Crystal; Symmetry; Case; Method; Remark; Result; measured
Pd₅Al₃; Cmmm, No. 65; -; mBEEF; -; density of states within about 0.4 eV of the Fermi energy 0.307 states/eV per atom; -
Cd2Hg2S3Te; Pmmm; -; r2SCAN; -; density of states within about 0.2 eV of the Fermi energy 0.196 states/eV per atom; -
Ba₂CdZnO₂S₂; P3m1, No. 156; -; LDA; -; volume per atom 21.6 Å3/atom; -
TiRuNi₂Si₅; P3m1, No. 156; -; LDA; doubtful: it includes the strain energy of another functional's geometry; enthalpy of formation -0.49 eV per atom; -
Fe₂TlTe₃; Cmcm, No. 63; ↑↑↓↓; PBEsol; -; computed E_g 0.00 eV; -
CoNiCl₆; P-31m, No. 162; +1% strain applied along the [0001] axis; LDA; doubtful: the average over energy may be far from the value at the Fermi level itself, and can even change the other way; density of states within about 0.2 eV of the Fermi energy 0.516 states/eV per atom; -
K₂CaMnV₂O₈; P-3m1, No. 164; -; PET-OMat-S (machine-learned potential); -; lowest zone-center optical phonon frequency (negative if imaginary) -54.49 cm^-1; -
C₁₃H₁₂Cl₂N₂OZn; P-1, No. 2; -; HSE06+D3; -; "lattice parameter a 8.013 angstrom; lattice constant b 9.217 angstrom; unit-cell edge length c 10.88 angstrom; ρ_calc 1.638 g/cm^3; mean distance to the closest neighbouring atom 1.236 angstrom; minimum distance from O to its nearest neighbors 1.330 angstrom"; a = 7.996, b = 9.379, c = 11.06 Å (single crystal, 293 K, single-crystal X-ray diffraction, on the paper's own axes)
NiCuAl; Imma, No. 74; -; MACE-MPA-0 (machine-learned potential); -; "G_H 51.91 GPa; VRH-averaged elastic modulus E 138.5 GPa; ν_H 0.334; isotropic aggregate V_P 5.661 km/s; S-wave velocity of the polycrystalline material 2.827 km/s; θ_D from elastic constants 404.6 K"; -
C₆H₁₄N₄O₄S₂; P-1, No. 2; at p = 0.5 GPa; PET-OMat-S+D3(BJ) (machine-learned potential); -; volume per atom 9.6 Å3/atom; C6H14N4O4S2 (P-1) at ambient pressure: volume = 10.85 Å³/atom (300 K, diffraction)
LaTlInBiSe₄; P2/m, No. 10; -; SCAN; -; computed E_g (direct) 1.250 eV; -
Sc₃InGa₂N₆; Amm2, No. 38; -; DSH; -; computed E_g 2.09 eV; -